Calculated properties

ordered W0.5Mo0.5SeS (P-6m2, hexagonal), (2,2) superlattice by PBE+D3(BJ) -> bulk modulus 61 GPa
PtSeTe, sheet by PBE+D3(BJ) -> energy of formation -0.2 eV/atom
Sb2SeTe2, sheet, 180°-twisted bilayer, Te-on-Sb stacking by PBE+D3(BJ) (remark: doubtful) -> electron affinity 4.9 eV
La2Pt4AlGeSi2 (P2_1/m, monoclinic), (2,2) superlattice by optB88-vdW -> theoretical band gap 0.0 eV
ordered Ta0.25Nb0.75N (Pmm2, orthorhombic) by DFT (PBE) -> lattice constant a 2.980 Å, lattice constant b 5.580 Å, lattice constant c 5.161 Å, density 9.979 g/cm³, mean distance to the nearest neighbour 2.209 Å, mean distance from N to its 6 nearest neighbours 2.215 Å
NbOS, sheet, 180°-twisted bilayer, O-on-Nb stacking by PBE+D3(BJ) -> density of states within about 0.2 eV of the Fermi level 1.183 states/eV per atom, binding energy of the two layers 0.462 J/m²
α-cesium lead tribromide by PET-OMat-S (machine-learned potential) -> volume 43 Å³/atom; vs experimental value: volume = 40.45 Å³/atom (diffraction)
LiBiS2 (P4/mmm, tetragonal) by DFT (PBE) -> energy of formation -0.7 eV/atom